{"compound": "HfPd2In", "space_group": "P4/mmm", "method": "GGA-PBEsol", "density of states within about 0.4 eV of the Fermi energy [states/eV per atom]": 0.501}
{"compound": "Ga2AsSb(100) surface", "space_group": "Pmn2_1", "system": "thickness t = 8.3 Å", "method": "HISS", "electron affinity [eV]": 3.75}
{"compound": "La2AgIn3", "space_group": "P3m1", "system": "(11-20) surface, 4.9 Å film", "method": "HSE", "density of states within about 0.2 eV of the Fermi energy [states/eV per atom]": 0.720}
{"compound": "Ca4RhAu3", "space_group": "R-3m", "system": "neutral vacant Au site (8-fold site), 32-atom supercell, elemental reference states", "method": "PET-MAD-S 1.6 (machine-learned potential)", "formation energy E_f [eV]": 1.46}
{"compound": "Sc4GeBiTe2", "space_group": "P2/m", "method": "GGA-PBEsol", "θ_D from the mean sound velocity [K]": 294.0}
{"compound": "LaTaN2O(010) surface", "space_group": "Pbcm", "system": "thickness t = 11.2 Å", "experiment": "bulk LaTaN2O (alloy, Imma): band gap = 2.0 eV (optical measurement)", "method": "HISS", "calculated minimum direct band gap [eV]": 3.184}
{"compound": "Hf3TiIn(010) surface", "space_group": "Cmcm", "system": "thickness t = 11.3 Å", "method": "r²SCAN", "density of states within about 0.2 eV of the Fermi energy [states/eV per atom]": 1.020}
{"compound": "Sr2Ni4Ga3Sn", "space_group": "C222", "system": "Ga-site Al (4-fold site), 1/9 substitution", "method": "WC", "remark": "doubtful: it includes the strain energy of another functional's geometry", "energy of substitution [eV]": -0.05}
{"compound": "IrSb2(010) surface", "space_group": "P2_1/c", "system": "thickness t = 9.8 Å", "method": "MACE-MPA-0+D3(BJ) (machine-learned potential)", "surface formation energy [J/m2]": 1.47}
{"compound": "NbVP", "space_group": "P31m", "system": "neutral Nb vacancy, 27-atom cell", "method": "DFT-LDA", "density of states within about 0.4 eV of the Fermi energy [states/eV per atom]": 0.798}
{"compound": "TlMnSbI6", "space_group": "P312", "system": "(11-20) surface, 15.0 Å film", "method": "HSE", "highest spin moment of any atom [μ_B]": 4.684}
{"compound": "Na2PtTe2(010) surface", "space_group": "Cmc2_1", "system": "thickness t = 11.4 Å", "method": "HSE", "calculated minimum direct band gap [eV]": 1.495}
{"compound": "Sc4C2Bi", "space_group": "R-3m", "method": "TM", "remark": "doubtful: it includes the strain energy of another functional's geometry", "E_f [eV/atom]": -0.61}
{"compound": "MgPd4In3", "space_group": "I4/mmm", "system": "neutral Pd-on-Mg antisite, 32-atom cell, from the pure elements", "method": "MACE-MPA-0 (machine-learned potential)", "formation energy E_f [eV]": 0.85}
{"compound": "Ba2CaRuO6", "space_group": "I4/m", "system": "S substituting for O (site 1 of 2), 8.33% S", "method": "HSE", "remark": "not the ground state", "net magnetic moment of the simulation cell (spin only) [μ_B]": 4, "highest spin moment of any atom [μ_B]": 1.399}
{"compound": "Ta7Ir6(10-11) surface", "space_group": "R-3m", "system": "thickness t = 8.9 Å", "method": "HSE03", "vacuum work function [eV]": 4.51}
{"compound": "SrCaSe4", "space_group": "P4/nbm", "method": "mBEEF", "cell volume per atom [Å^3/atom]": 26.9}
{"compound": "ScCuSe2(11-20) surface", "space_group": "P3m1", "system": "thickness t = 3.9 Å", "method": "MACE-MPA-0 (machine-learned potential)", "surface formation energy [J/m2]": 0.33}
{"compound": "Gd5V2O12", "space_group": "C2", "system": "neutral vacant O site (site 6 of 6), 38-atom supercell, elemental reference states", "method": "r²SCAN", "remark": "doubtful: it includes the strain energy of another functional's geometry", "formation energy E_f [eV]": 4.34}
{"compound": "LaPd6In", "space_group": "P4/mmm", "system": "neutral vacant La site, 32-atom supercell, elemental reference states", "method": "r2SCAN+SOC", "formation energy E_f [eV]": 5.30}
{"compound": "BaTaRuAs2", "space_group": "I-4m2", "system": "As-site Al, 1/10 substitution", "method": "PET-OMAD-S (machine-learned potential)", "energy of substitution [eV]": 1.82}
{"compound": "ZrTi2AgN", "space_group": "P4/mmm", "method": "r²SCAN", "density of states within about 0.4 eV of the Fermi energy [states/eV per atom]": 0.741}
{"compound": "Cd3Hg2SeTe4(11-20) surface", "space_group": "R3m", "system": "thickness t = 9.1 Å", "method": "BEEF-vdW", "remark": "doubtful: it includes the strain energy of another functional's geometry", "surface formation energy [J/m2]": 0.19}
{"compound": "TaMo11Ir4", "space_group": "P1", "system": "intermediate defect pair", "method": "HSE", "density of states within about 0.4 eV of the Fermi energy [states/eV per atom]": 0.787}